## Li3AsTe4 in I-42m
DFT-PBE results
D<sub>calc</sub>: 4.059 g/cm^3
nearest-neighbor distance averaged over all atoms: 2.676 angstrom
a-axis lattice constant: 6.568 angstrom
length of lattice vector c: 11.50 angstrom
average nearest-neighbor distance at the 4-coordinate As site: 2.617 angstrom

## SrMnSi<sub>2</sub> in I4/mmm, under 8 GPa
DFT-PBE results
spin polarization near E<sub>F</sub>: -19.04 %
highest spin moment of any atom: 1.949 Bohr magnetons

## double perovskite strontium copper tellurate
DFT-r2SCAN results
mean atomic volume: 13 Å³/atom
experimental value: volume 12.49 Å³/atom (diffraction)

## InLiTe in Pnma
PET-OMat-S (machine-learned potential) results
incompressibility: 19 GPa